First-principles data

PET-OMat-S (machine-learned potential) run on titanium vanadium silicide (TiVSi4) (#38) finished: formation energy per atom = -0.4 eV atom⁻¹
GLLB-SC run on ordered Cd0.5Zn0.5Te (#160), (0001) in-plane biaxial strain of -2% finished: directionally averaged hole effective mass (harmonic mean) = 0.205 mₑ
MACE-MPA-0 (machine-learned potential) run on Heusler Ni2CuSn finished: bulk modulus B_0 = 153 GPa
DFT (PBEsol) run on intermetallic Fe2PdNi (#156), under 15 GPa finished: average DOS within approximately ±0.2 eV of the Fermi level = 1.562 states/eV per atom, average Fermi velocity = 2.416 10⁵ m/s, near-E_F spin polarization = 7.19 %
AM05 run on GeTiCSn (#156) finished: formation energy per atom = 0.5 eV atom⁻¹
PBE+D3(BJ) run on CuAu-ordered In0.5Ga0.5Sb (#115), (001) in-plane biaxial strain of -0.5% finished: strain energy = 0.355 meV per atom, mean in-plane stress (negative in compression) = -0.335 GPa
DFT (PBEsol) run on ordered ZrW0.5Mo1.5N3 (#156), (11-20) in-plane biaxial strain of +1% finished: average volume per atom = 11 Å³ per atom
DFT (PBEsol) run on nickel oxide (#166), -1% strain applied along the [11-20] axis finished: calculated bandgap = 0.7 eV; vs experimental value: unstrained NiO (R-3m): band gap 3.5 eV (4 K, optical reflectivity)
DFT (PBEsol) run on ruthenium boride (Ru2B3) (#194) (remark: without LO-TO splitting) finished: highest Γ-point phonon frequency = 728 cm^-1
CHGNet 0.3.0+D3(BJ) (machine-learned potential) run on molybdenum ditelluride, 2D sheet, uniaxially strained in-plane by +1.6%, normal to a shortest lattice vector finished: minimum optical phonon frequency ω_min at the Γ point (imaginary modes negative) = 93.83 cm^-1
SevenNet-l3i5 (machine-learned potential) run on platinum cobalt boride (PtCoB2) (#31) finished: bulk modulus B_0 = 265 GPa
DFT (PBE) run on Ir2ZnSi2 (P-3m1), +0.5% biaxial strain in the (0001) plane finished: average DOS within approximately ±0.2 eV of the Fermi level = 0.317 states/eV per atom, strain energy = 0.526 meV per atom
PET-OMAD-S (machine-learned potential) run on yttrium scandium aluminum nitride (YSc6AlN8) (#12), -0.8% strain applied along the [001] axis finished: strain energy = 0.809 meV per atom, uniaxial stress (+ tensile, − compressive) = -2.920 GPa
SevenNet-0 (machine-learned potential) run on ordered Cd0.5Mg0.5S (#160), (0001) in-plane biaxial strain of +0.5% finished: strain energy = 0.365 meV per atom, mean in-plane stress (negative in compression) = 0.475 GPa
r2SCAN meta-GGA run on GeS, sheet finished: minimum optical phonon frequency ω_min at the Γ point (imaginary modes negative) = 99.45 cm^-1
DFT (PBE) run on tin lead silicide (SnPbSi) (#6), with the lattice vectors of SnGeSi finished: average DOS within approximately ±0.4 eV of the Fermi level = 0.483 states/eV per atom
DFT-LDA run on Sr2TiSnO6 (P4/mmm) finished: formation energy per atom = -3.1 eV atom⁻¹
SevenNet-0 (machine-learned potential) run on iridium platinum nickel germanide (Ir2PtNiGe4) (#6) finished: minimum optical phonon frequency ω_min at the Γ point (imaginary modes negative) = 44.99 cm^-1
HSE06@PBE run on Ag6STeCl2 (C2) finished: calculated bandgap = 1.4 eV
PET-MAD-S 1.6 (machine-learned potential) run on ordered Ba0.5Sr0.5F2 (#123), (100) in-plane biaxial strain of +2% finished: average volume per atom = 18 Å³ per atom
r2SCAN meta-GGA run on thallium bismuth sulfide (#166), under 0.5 GPa finished: unit-cell parameter a = 4.108 angstrom, cell parameter along the c axis = 22.17 angstrom, mass per unit volume = 7.339 g/cm^3, average nearest-neighbor distance = 2.928 angstrom, minimum first-shell coordination distance d_min of S = 2.842 angstrom, largest S–ligand distance in the first coordination shell = 3.188 angstrom; vs experimental value: TlBiS2 (R-3m) at ambient pressure: a = 4.1, c = 21.9 Å (x-ray diffraction)
DFT (PBEsol) run on zinc-blende ZnS finished: bulk modulus B_0 = 80 GPa; vs experimental value: bulk modulus 77.1 GPa
DFT (PBEsol) run on ordered Hf0.25Zr0.25Ti0.5O2 (#6), -1% strain applied along the [001] axis finished: average volume per atom = 19 Å³ per atom
DFT (PBEsol) run on tantalum chromium nitride (TaCrN2) (#44), with the lattice vectors of TaNbN2 finished: average DOS within approximately ±0.2 eV of the Fermi level = 0.515 states/eV per atom, average Fermi velocity = 1.966 10⁵ m/s, near-E_F spin polarization = 80.72 %, largest atomic spin magnetic moment = 1.089 μB
DFT (PBE) run on alpha-cesium lead iodide, under 1 GPa finished: calculated bandgap = 1.3 eV
rSCAN run on GeTaCSn (#25) finished: average DOS within approximately ±0.2 eV of the Fermi level = 0.490 states/eV per atom, average Fermi velocity = 4.708 10⁵ m/s
r2SCAN meta-GGA run on mercury indium gallium telluride (HgInGaTe4) (#82), (001) in-plane biaxial strain of +0.75% finished: average volume per atom = 35 Å³ per atom
DFT (PBEsol) run on β-magnesium arsenide, (10-10) in-plane biaxial strain of +1% finished: directionally averaged hole effective mass (harmonic mean) = 0.164 mₑ, strain energy = 1.090 meV per atom, mean in-plane stress (negative in compression) = 0.843 GPa
r2SCAN meta-GGA run on TaGeC2 (#156) finished: formation energy per atom = 0.1 eV atom⁻¹
DFT (PBE) run on potassium iron arsenide (KFe2As2) (#139), -1.5% strain applied along the [110] axis finished: average DOS within approximately ±0.2 eV of the Fermi level = 0.807 states/eV per atom, near-E_F spin polarization = -59.76 %, largest atomic spin magnetic moment = 1.000 μB, strain energy = 1.273 meV per atom, uniaxial stress (+ tensile, − compressive) = -1.286 GPa
DFT (PBE) run on orthorhombic chromium arsenide, (100) in-plane biaxial strain of -1.6% finished: average volume per atom = 16 Å³ per atom; vs experimental value: unstrained CrAs (Pnma): volume 15.57 Å³/atom (diffraction)
DFT (PBE) run on Zr6AlSiC4 (#187) finished: formation energy per atom = -0.8 eV atom⁻¹